First-principles data

Fe3CoNi in R3m; DFT-PBEsol; cell length a: 2.457 Å; cell parameter along the c axis: 30.52 Å; ρ: 8.906 g/cc; mean nearest-neighbor separation: 2.451 Å; shortest Co–neighbor distance in the first coordination shell: 2.441 Å; longest Co bond length in the first coordination shell: 2.481 Å
K3TaO8 in I-42m, under biaxial strain of +1.5% in the (001) plane; DFT-r2SCAN; cell length a: 6.907 Å; cell parameter along the c axis: 7.704 Å; ρ: 3.851 g/cc; mean nearest-neighbor separation: 1.843 Å; shortest K–neighbor distance in the first coordination shell: 2.711 Å; longest K bond length in the first coordination shell: 2.836 Å; vs measured: unstrained K3TaO8 (I-42m): a = 6.8 Å (powder X-ray diffraction)
TaPbSe2 in P-6m2, under 4 GPa; DFT-PBEsol; cell length a: 3.361 Å; cell parameter along the c axis: 9.219 Å; ρ: 10.05 g/cc; mean nearest-neighbor separation: 2.655 Å; shortest Pb–neighbor distance in the first coordination shell: 2.940 Å; longest Pb bond length in the first coordination shell: 2.940 Å; vs measured: TaPbSe2 (P-6m2) at ambient pressure: a = 3.447, c = 9.353 Å (295 K, powder X-ray diffraction)
HfZr2O6 in Immm, under 4 GPa; DFT-PBEsol; cell length a: 3.554 Å; lattice parameter b: 5.027 Å; cell parameter along the c axis: 10.66 Å; ρ: 7.966 g/cc; mean nearest-neighbor separation: 2.169 Å
η-AuSn4 in Ccce, under biaxial strain of -1.2% in the (100) plane; DFT-PBE; cell length a: 6.771 Å; lattice parameter b: 11.84 Å; cell parameter along the c axis: 6.486 Å; ρ: 8.581 g/cc; mean nearest-neighbor separation: 2.895 Å; shortest Sn–neighbor distance in the first coordination shell: 2.895 Å; vs measured: AuSn4 (Ccce): a = 6.547, b = 11.757, c = 6.496 Å (X-ray diffraction, on the paper's own axes); unstrained AuSn4 (η, PtSn4 type, Aea2): density 9.2 g/cm³
Ge5SSe2Te2 in Cm, under biaxial strain of -3% in the (001) plane; DFT-PBEsol; cell length a: 6.893 Å; lattice parameter b: 3.875 Å; cell parameter along the c axis: 16.96 Å; ρ: 5.967 g/cc; mean nearest-neighbor separation: 2.672 Å; shortest Ge–neighbor distance in the first coordination shell: 2.545 Å
CuSbBr4 in P2/m; DFT (LDA); cell length a: 6.197 Å; lattice parameter b: 3.855 Å; cell parameter along the c axis: 6.598 Å; ρ: 5.328 g/cc; mean nearest-neighbor separation: 2.612 Å; angle between the a and c axes of the conventional cell: 93.20 °
SbBP2 in P3m1, under 3 GPa; rev-vdW-DF2; cell length a: 3.331 Å; cell parameter along the c axis: 22.88 Å; ρ: 4.407 g/cc; mean nearest-neighbor separation: 2.201 Å; shortest P–neighbor distance in the first coordination shell: 1.923 Å; longest P bond length in the first coordination shell: 2.570 Å
TiBr4 in C2/c, under biaxial strain of +1.2% in the (001) plane; r²SCAN+D3(BJ); cell length a: 12.43 Å; lattice parameter b: 7.630 Å; cell parameter along the c axis: 6.294 Å; ρ: 4.090 g/cc; mean nearest-neighbor separation: 2.414 Å; shortest Ti–neighbor distance in the first coordination shell: 2.344 Å; vs measured: unstrained TiBr4 (β, Pa-3): density 3.37 g/cm³ (298 K)
In5Al2N7 in C2; DFT-PBEsol; cell length a: 10.76 Å; lattice parameter b: 4.801 Å; cell parameter along the c axis: 7.576 Å; ρ: 6.218 g/cc; mean nearest-neighbor separation: 2.008 Å; angle between the a and c axes of the conventional cell: 97.78 °
CsCoGeO4 in Pna21; PBE+U; cell length a: 9.679 Å; lattice parameter b: 9.707 Å; cell parameter along the c axis: 5.575 Å
SnGe7 in Pmm2; DFT-PBE; cell length a: 4.153 Å; lattice parameter b: 8.322 Å; cell parameter along the c axis: 5.876 Å; ρ: 5.127 g/cc; mean nearest-neighbor separation: 2.519 Å